First-principles data

| formula | symmetry | measured | theory | volume [Å³/atom] |
|---|---|---|---|---|
| MgMnGe | P4/nmm | volume 17.21 Å³/atom (diffraction) | MACE-MPA-0 (machine-learned potential) | 17 |